DFT results

| crystal | symmetry | case | method | remark | result | lab value |
|---|---|---|---|---|---|---|
| AgNaSn₂Cl₆ | R3 | - | B3PW91 | - | calculated Eg (direct) 4.833 eV | - |
| Zr₂AgAuZn₂ | P-6m2 | external pressure of 7.5 GPa | HSE06 | - | lowest q = 0 optical phonon frequency ν_opt (minus sign if imaginary) 79.94 cm^-1 | - |
| ordered GeS₀.₂₅Te₀.₇₅ | C2/m | - | PBEsol | doubtful: the gap is so narrow that the bands may be inverted | me* 0.04 m₀ | - |
| Cu2CaCl4 | P-42m | - | HSE06 | - | calculated E_gap 3.39 eV | - |
| Pb3SiGe4 | Pmm2 | - | PBEsol | - | E_f 0.25 eV/atom | - |
| VSe₄ | P4/mcc | - | r2SCAN | - | E_f -0.41 eV/atom | - |
| gamma-dimagnesium silicate | - | -1.2% (001) biaxial strain | r2SCAN | - | static dielectric constant κ 7.3 | unstrained Mg2SiO4 (Pnma): static permittivity 6.22 |
| ordered Cs₀.₅Rb₀.₅NaCdO₂ | Cm | - | HSE06 | - | calculated E_gap 2.39 eV | - |
| AgAl₅ | P2/m | - | PET-OMat-S (machine-learned potential) | without LO-TO splitting | highest phonon wavenumber at q = 0 (without LO–TO splitting) 301 cm^-1 | - |
| B2 LiPd | - | +3% (111) biaxial strain | LDA | - | volume 12.7 Å³/atom | unstrained LiPd (Pm-3m): volume 13.31 Å³/atom (diffraction) |
| ordered InP₀.₂₅As₀.₂₅Sb₀.₅ | Pmm2 | +1% biaxial (001) strain at constant perpendicular cell length | optPBE-vdW | - | calculated E_gap 0.00 eV | - |
| YScAl₂N₄ | P4/mmm | - | r2SCAN | - | lowest q = 0 optical phonon frequency ν_opt (minus sign if imaginary) -248.4 cm^-1 | - |